formula & space group & system & functional & remark & result & measured \\
\hline
Zn2SiO4 & Pbam & - & optB86b-vdW & - & mean electron effective mass 0.29 electron masses & - \\
AlB4N5 & I-4m2 & -1% uniaxial strain along [110] & PET-MAD-S 1.6 (machine-learned potential) & - & energy relative to the unstrained cell 1.004 meV/atom; uniaxial stress, positive in tension -4.887 GPa & - \\
cubic WO3 & - & +3.6% biaxial strain in the (111) plane & TASK & - & calculated band gap 1.20 eV & unstrained WO3 (phase not stated): band gap = 2.8 eV (orthorhombic) \\
Ru3Si2 & P-3m1 & - & DFT-LDA & - & formation energy -0.33 eV per atom & - \\
BSe & R-3m & - & r2SCAN+rVV10 & without LO-TO splitting & highest zone-center phonon frequency 1041 cm⁻¹ & - \\
Cu2CaGeSe4 & I-42m & - & HSE06 hybrid DFT & - & calculated smallest direct gap 1.861 eV & - \\
ZrNbSi2 & P21/m & - & HISS & - & volume 16.1 Å³ per atom & - \\
B19 WIr & Pmma & +1.5% biaxial strain in the (100) plane & optB88-vdW & without LO-TO splitting & highest zone-center phonon frequency 177 cm⁻¹ & - \\
KNaZrCl6 & I-4 & - & MS-PBEl & doubtful: it relaxed to a cell whose proportions differ from the given one's by over 8% & mean electron effective mass 3.05 electron masses & - \\
Zr2SSeTe2 & Imm2 & - & r2SCAN meta-GGA & - & density of states within about 0.2 eV of the Fermi level 0.158 states/eV per atom & - \\
AlCl3 & R-3 & at 4.5 GPa & vdW-DF2 & - & lowest optical phonon at the zone centre (negative if imaginary) 130.7 cm⁻¹ & - \\
kesterite-type Cu2ZnSnSe4 & - & - & DFT-LDA & - & volume 22.1 Å³ per atom & Cu2ZnSnSe4 (I-42m): volume = 22.93 Å³/atom (diffraction) \\
ZrV2N3 & P4/nmm & - & r2SCAN meta-GGA & - & formation energy -1.31 eV per atom & - \\
TaAl & Cmmm & - & DFT (PBEsol) & - & volume 16.4 Å³ per atom & - \\
YRhCoP2 & I-4m2 & on the lattice of CaRhCoP2 & PBEsol+SOC & - & density of states within about 0.2 eV of the Fermi level 0.546 states/eV per atom; largest spin moment on one atom 0.756 μB; largest orbital moment on one atom, in size 0.045 μB & - \\
FrPtF6 & R-3m & +2% biaxial strain in the (0001) plane & r2SCAN meta-GGA & doubtful: two programs disagree under PBEsol & lattice constant a 5.885 Å; lattice constant c 15.54 Å; strain normal to the (0001) plane -1.913 % & - \\
Sr2Cu2PAs & P-6m2 & - & r2SCAN meta-GGA & - & formation energy -0.95 eV per atom & - \\
Ca2Pb3O8 & C2/m & at 15 GPa & vdW-DF3-opt2 & - & volume 13.6 Å³ per atom & - \\
MoNiAl2 & Fm-3m & +2% biaxial strain in the (001) plane & BEEF-vdW & - & calculated band gap 0.00 eV & - \\
LaRu2In2B & P4/mmm & - & SCAN & - & formation energy -0.47 eV per atom & - \\
Sn2Zn2SSe3 & R3m & - & HSE06 hybrid DFT & - & calculated smallest direct gap 1.303 eV & - \\
rutile IrO2 & - & -3.6% biaxial strain in the (110) plane, other dimensions held & LAK & - & density of states within about 0.2 eV of the Fermi level 0.433 states/eV per atom & - \\
ScAg3As2O8 & C2/m & +3% uniaxial strain along [010] & DFT (PBEsol) & without LO-TO splitting & highest zone-center phonon frequency 812 cm⁻¹ & - \\
BeZn3S4 & P-43m & +1.6% uniaxial strain along [001], other dimensions held & r2SCAN meta-GGA & - & mean distance to the nearest neighbour 2.225 Å; shortest distance from S to its first shell of neighbours 2.159 Å; longest distance from S to its first shell of neighbours 2.337 Å & - \\